How well do first-principles methods describe HoGa3 (P63/mmc)?

### Volume
| source | value | notes |
|---|---|---|
| expt. | 18.78 Å³/atom | diffraction |
| DFT-r2SCAN | 18.7 Å³/atom | calculated |